DFT results

When PdCoNi₆ in R3̄m, #166 is calculated with DFT (PBEsol), the volume per atom is 11.1 Å3/atom. When YGa₂ in P6/mmm, #191 (ε_[0001] = +3%, uniaxial) is calculated with MACE-MPA-0 (machine-learned potential), the lowest zone-center optical phonon frequency (negative if imaginary) is 27.68 cm^-1. We ran PBE+D3(BJ) on AuAg₂Sn₃ in Cmmm, #65 and found that its E_f is 0.05 eV atom⁻¹. When SiO2 (phase not stated) is measured, the band gap is 9.1 eV (298 K). When α-cristobalite silica in P4₁2₁2, #92 is calculated with DFT (LDA), the theoretical energy gap is 6.65 eV. When an ultrathin sheet of GdLuBr₆ is calculated with DFT (LDA), the largest local spin magnetic moment μ_spin is 6.901 μ_B. When Ga₄TeSeS₂ in P3m1, #156 (-2% equibiaxial strain in (0001)) is calculated with PET-MAD-S 1.6+D3(BJ) (machine-learned potential), the volume per atom is 23.5 Å3/atom. When GeSiO₄ in P6₃mc, #186 is calculated with rigid-ion Morse (force field), the volume per atom is 18.9 Å3/atom. We ran PET-MAD-S 1.6 (machine-learned potential) on Sr₂CaF₆ in Immm, #71 (biaxially strained by +3.6% in the (001) plane, cell otherwise fixed) and found that its E_strained − E_unstrained is 19.83 meV per atom and its average in-plane stress (tensile positive) is 5.354 GPa. We ran AM05 on GaAlAs₂ in P4̄m2, #115 and found that its volume per atom is 23.2 Å3/atom. When ZrPtSi in F-43m (on the lattice of TiPtSi) is calculated with GW (G0W0 from PBE), the theoretical energy gap is 1.91 eV. We ran DFT (r2SCAN) on Ta₃Ge in Pm3̄m, #221 (remark: doubtful) and found that its mean carrier speed at the Fermi energy is 3.313 10⁵ m/s. As measured, unstrained HgO (Imm2) has a volume of 16.13 Å³/atom (diffraction). We ran PBE+D3 on HgO in P3221 (-0.75% uniaxial strain along [1-100]) and found that its volume per atom is 15.9 Å3/atom. We ran DFT (PBE) on AgCdVO₄ in Pnma, #62 (-3.6% axial strain along [001] at fixed cross-section) and found that its hole effective mass m_h* harmonically averaged over directions is 1.831 m_0, its E_strained − E_unstrained is 8.065 meV per atom and its uniaxial stress σ (positive in tension) is -4.896 GPa. We ran revTPSS on Al₂AsSb in R3m, #160 (remark: doubtful: it includes the strain energy of another functional's geometry) and found that its E_f is -0.23 eV atom⁻¹. When CaCu5-type LaCo5 in P6/mmm is calculated with LAK (remark: doubtful: it includes the strain energy of another functional's geometry), the E_f is 0.12 eV atom⁻¹. We ran DFT (PBEsol) on Si₃C in R3m, #160 (ε_[0001] = -1%, uniaxial) and found that its unit cell dimension c is 17.87 Å.